At the r2SCAN+U+rVV10 level, Mn3AlI7 (R-3) shows a calculated energy band gap of 1.93 eV.
According to DD-RSH-CAM with spin-orbit coupling, Be₃ZnPo₄ (P3m1, no. 156) has a calculated energy band gap of 1.11 eV.
According to HSE06, delafossite CuCoO2 (R-3m) has a calculated energy band gap of 2.45 eV.
At the HSE06 level, AgTaO₃ (R3̄c, no. 167) shows a calculated energy band gap of 3.53 eV.
According to r²SCAN, shcherbinaite (V₂O₅) has a calculated energy band gap of 2.20 eV. When it is measured, the optical gap is 2.08 eV (orthorhombic Pmmn, powder, 300 K, UV-vis diffuse reflectance).
According to r2SCAN+rVV10, La₄Au₂Bi (I4̄2d, no. 122) has a calculated energy band gap of 0.00 eV.
At the HSE06 level, LaGdO₃ (Pnma, no. 62) shows a calculated energy band gap of 6.12 eV.
According to r2SCAN+rVV10, SnV₂Br₆ (P2/m, no. 10) has a calculated energy band gap of 1.22 eV.